{"formula": "MgAl", "sg": "R-3m", "case": "(10-10) surface, 4.4 Å film", "xc": "DFT-LDA", "remark": "doubtful", "DOS near EF (about ±0.2 eV) [states/eV per atom]": 0.490}
{"formula": "(001)-oriented B1 ZnO surface", "case": "d_slab = 12.8 Å", "xc": "WC", "ionization energy [eV]": 5.19, "experiment": "ZnO (P63mc): ionisation energy = 7.82 eV (photoemission threshold)"}
{"formula": "(11-20)-oriented hexagonal WC surface", "case": "d_slab = 5.8 Å", "xc": "DFT (PBE)", "DOS near EF (about ±0.2 eV) [states/eV per atom]": 0.603}
{"formula": "orthorhombic C", "sg": "Fmmm", "case": "atomically thin sheet, 2L", "xc": "DFT-LDA", "cleavage energy [J m⁻²]": 0.13}
{"formula": "CdHgI4", "sg": "P-4m2", "case": "neutral Cd vacancy, 24-atom cell, from the pure elements", "xc": "DFT-LDA", "remark": "doubtful: it includes the strain energy of another functional's geometry", "defect formation enthalpy ΔHf [eV]": 3.05}
{"formula": "rhombohedral PbAl2SnO6", "sg": "R3", "case": "neutral Al antisite on the Pb site, relative to the pure elements, supercell of 40 atoms", "xc": "r2SCAN meta-GGA", "defect formation enthalpy ΔHf [eV]": -2.25}
{"formula": "(001)-oriented monoclinic AgP2 surface", "sg": "P21/c", "case": "d_slab = 14.2 Å", "xc": "DFT (PBE)", "calculated lowest direct band-gap energy E_dir [eV]": 0.397}
{"formula": "monoclinic InGa3P2As2", "sg": "Cm", "xc": "HSE06@PBE", "calculated lowest direct band-gap energy E_dir [eV]": 1.513}
{"formula": "beta-NiH", "case": "neutral vacancy on the H sublattice, 32-atom simulation cell, H-rich chemical potentials", "xc": "DFT (PBEsol)", "defect formation enthalpy ΔHf [eV]": 0.37}
{"formula": "HgZnSSe", "sg": "R3m", "case": "(11-20) surface, 16.3 Å film", "xc": "HSE06 hybrid DFT", "calculated bandgap energy [eV]": 1.73}
{"formula": "(100)-oriented ZrGa2-type TiAl2 surface", "case": "d_slab = 5.9 Å", "xc": "PET-OMAD-S (machine-learned potential)", "E_surf [J m⁻²]": 1.85}
{"formula": "HfVNiSi2", "sg": "I-4m2", "xc": "MACE-MPA-0 (machine-learned potential)", "E_f [eV atom⁻¹]": -0.58}
{"formula": "B2 PdMn", "sg": "Pm-3m", "xc": "r2SCAN meta-GGA", "DOS near EF (about ±0.4 eV) [states/eV per atom]": 0.468, "largest local spin magnetic moment μ_spin [Bohr magnetons]": 4.177, "experiment": "PdMn (CuAuI type, P4/mmm): ordered moment = 4.4 μB (for Mn, 298 K, neutron diffraction)"}
{"formula": "beta-GaSe", "case": "atomically thin sheet, 3L", "xc": "DFT-LDA", "cleavage energy [J m⁻²]": 0.14}
{"formula": "trigonal NiCuAl", "sg": "P3m1", "case": "neutral Ni antisite on the Cu site, relative to the pure elements, supercell of 27 atoms", "xc": "PET-OMat-S (machine-learned potential)", "defect formation enthalpy ΔHf [eV]": -0.30}
{"formula": "(100)-oriented monoclinic ordered Hf0.5Ti0.5O2 surface", "sg": "C2/m", "case": "d_slab = 5.0 Å", "xc": "WC", "ionization energy [eV]": 5.68}
{"formula": "tetragonal LaFeSi", "sg": "P4/nmm", "case": "Zn-for-Fe substitution, 1-in-8 replacement", "xc": "DFT (PBEsol)", "substitutional energy [eV]": 0.72}
{"formula": "(100)-oriented monoclinic ordered Si0.5Ge0.5O2 surface", "sg": "P21", "case": "d_slab = 4.4 Å", "xc": "TPSS", "remark": "doubtful: it includes the strain energy of another functional's geometry", "E_surf [J m⁻²]": 0.45}
{"formula": "Mg2ZnO3", "sg": "C2/m", "case": "(001) surface, 11.3 Å film", "xc": "vdW-DF-C09", "CBM depth below vacuum [eV]": 3.41}
{"formula": "(010)-oriented orthorhombic ordered Mg0.8Cd0.2O surface", "sg": "Immm", "case": "d_slab = 6.5 Å", "xc": "DFT (PBEsol)", "average nearest-neighbor distance [Å]": 2.128, "separation of the film's two opposite outermost atomic planes [Å]": 4.646, "shortest interatomic distance [Å]": 2.071}
{"formula": "VCr2SeSTe4", "case": "neutral Cr antisite on the Te site (site 2 of 4) in a sheet, supercell of 27 atoms", "xc": "DFT (PBEsol)", "remark": "not the ground state; doubtful", "work function Φ [eV]": 4.76}
{"formula": "orthorhombic InAlO3", "sg": "Imma", "case": "N-for-O substitution (3-fold site), 8.33% N doping", "xc": "DFT (PBE)", "cell spin magnetic moment [Bohr magnetons]": 1, "largest local spin magnetic moment μ_spin [Bohr magnetons]": 0.621}
{"formula": "orthorhombic RuAl2", "sg": "Fddd", "xc": "r2SCAN meta-GGA", "cell parameter a [Å]": 4.706, "lattice constant b [Å]": 7.979, "unit-cell edge length c [Å]": 8.783, "experiment": "a = 4.716, b = 8.011, c = 8.788 Å (powder, X-ray Rietveld refinement, on the paper's own axes)"}
{"formula": "rhombohedral Li2AuAgCd4", "sg": "R3m", "case": "neutral vacancy on the Cd sublattice (next to 1 Ag, 1 Au and 6 Li), relative to the pure elements, supercell of 32 atoms", "xc": "MACE-MPA-0 (machine-learned potential)", "defect formation enthalpy ΔHf [eV]": 0.69}
{"formula": "(010)-oriented baddeleyite-type NbNO surface", "case": "d_slab = 5.0 Å", "xc": "r2SCAN meta-GGA", "ionization energy [eV]": 3.25}
{"formula": "tetragonal AlP", "sg": "I-4m2", "case": "neutral vacancy on the Al sublattice, Al-rich chemical potentials, 32 atoms per supercell, biaxial ε∥ = -2% in (001)", "xc": "PBE+D3(BJ)", "remark": "doubtful: it includes the strain energy of another functional's geometry", "defect formation enthalpy ΔHf [eV]": 5.21}
{"formula": "trigonal Mg3SiGe2N6", "sg": "P31m", "xc": "DFT (PBEsol)", "theoretical density [g/cm^3]": 3.946, "average nearest-neighbor distance [Å]": 1.821, "cell parameter a [Å]": 5.486, "unit-cell edge length c [Å]": 5.332, "average distance between each Si atom and its closest neighbour [Å]": 1.649}
{"formula": "ZrPtS2Se2", "sg": "P3m1", "case": "Ta substituting for Zr, 1 in 4", "xc": "DFT-LDA", "remark": "doubtful: it includes the strain energy of another functional's geometry", "substitutional energy [eV]": 1.70}
{"formula": "Ge4TeSe3", "sg": "R3m", "xc": "r2SCAN meta-GGA", "bulk modulus B0 [GPa]": 33, "experiment": "Ge4TeSe3 (alloy, P63mc): bulk modulus = 20 GPa (synchrotron powder XRD in a diamond anvil cell)"}
{"formula": "rhombohedral K4CdAsP", "sg": "R3m", "xc": "r2SCAN+D3(BJ)-ATM", "directionally averaged hole effective mass (harmonic mean) [m0]": 2.179}
{"formula": "orthorhombic Bi2SO5", "sg": "Aem2", "case": "Sn-for-Bi substitution (8-fold site), 1-in-8 replacement", "xc": "HSE06@PBE", "calculated maximum gap around the Fermi energy [eV]": 1.477, "calculated E_LUMO − E_HOMO [eV]": 1.385, "cell spin magnetic moment [Bohr magnetons]": 1, "largest local spin magnetic moment μ_spin [Bohr magnetons]": 0.286}
{"formula": "Cd2PI", "sg": "P3m1", "case": "(11-20) surface, 4.3 Å film", "xc": "DFT (PBE)", "ionization energy [eV]": 5.55}